Relaxed structures from a DFT study of InGaZnO4 (R3m) with Si on 11.1% of the Zn sites (1.4×10²¹ cm⁻³); crystal with Ga and Zn in separate layers, periodic array of neutral dopants, at the undoped r2SCAN lattice

They can include metastable forms, forms that only their symmetry keeps from distorting, and reference structures, such as a clean host or a free molecule. Many lattices were held, and may come from another functional.

A doped cell (9 Ga, 9 In, 36 O, 1 Si and 8 Zn atoms), relaxed in r2SCAN on the undoped crystal's lattice:
63
Lattice="-4.966 8.6013 0 9.932 0 0 4.966 -0.9557 -8.5883" pbc="T T T"
Zn 1.661 4.8 -8.557
Zn 8.271 4.8 -8.557
O 3.592 3.984 -8.21
O 6.34 3.984 -8.21
O 4.966 6.371 -8.199
O 8.28 0.942 -8.057
O 11.583 0.942 -8.057
O 4.966 0.941 -8.049
O 9.932 3.819 -8.049
O 1.645 6.708 -8.045
O 8.287 6.708 -8.045
O 3.302 1.982 -6.226
O 6.63 1.982 -6.226
O 1.713 4.743 -6.206
O 8.219 4.743 -6.206
O 3.365 7.611 -6.181
O 6.567 7.611 -6.181
Ga 4.966 0.977 -6.093
Ga 8.279 0.956 -6.082
Ga 11.585 0.956 -6.082
O 9.932 1.919 -6.063
Ga 9.932 3.824 -6.073
Ga 1.662 6.685 -6.075
Ga 8.27 6.685 -6.075
O 4.966 4.779 -6.036
O 0 7.65 -6.042
Ga 3.339 3.835 -5.95
Ga 6.593 3.835 -5.95
Ga 4.966 6.661 -5.934
O 4.966 1.021 -4.154
O 1.698 0.94 -4.139
O 8.234 0.94 -4.139
O 3.319 3.821 -4.052
O 6.613 3.821 -4.052
O 0 3.901 -4.112
O -1.657 6.648 -4.108
O 1.657 6.648 -4.108
O 4.966 6.679 -4.034
In 9.932 1.913 -3.093
In 0 7.685 -3.138
In 3.31 1.904 -2.99
In 6.622 1.904 -2.99
In 1.672 4.768 -2.998
In 8.26 4.768 -2.998
In 3.3 7.65 -2.991
In 6.632 7.65 -2.991
In 4.966 4.778 -2.932
O 3.351 -0.022 -1.975
O 6.581 -0.022 -1.975
O 9.932 0.028 -1.996
O 1.634 2.867 -1.969
O 4.966 2.853 -1.955
O 8.298 2.867 -1.969
O 3.285 5.735 -1.927
O 6.647 5.735 -1.927
O 0 5.744 -1.777
Si 0 5.739 -0.106
Zn 9.932 0.006 -0.039
Zn -1.639 2.849 -0.004
Zn 1.639 2.849 -0.004
Zn 4.966 2.863 -0.005
Zn -1.66 8.582 -0.009
Zn 1.66 8.582 -0.009
